Calculated properties

Ag₂Ca (No. 74) / r2SCAN+D3(BJ)-ATM / volume 22.7 Å³/atom [observed: volume 23.05 Å³/atom (diffraction)]
Mo₂ZrO₈ (No. 15) / PET-MAD-S 1.6 (machine-learned potential) / volume 13.0 Å³/atom [observed: volume 13.00 Å³/atom (diffraction)]
GeSiO₄ (No. 65), +1% biaxial strain in the (001) plane / rigid-ion Morse (force field) / volume 9.0 Å³/atom
PbMoO₄ (No. 198) / r²SCAN / volume 16.5 Å³/atom [observed: PbMoO4 (I41/a): volume 14.88 Å³/atom (diffraction)]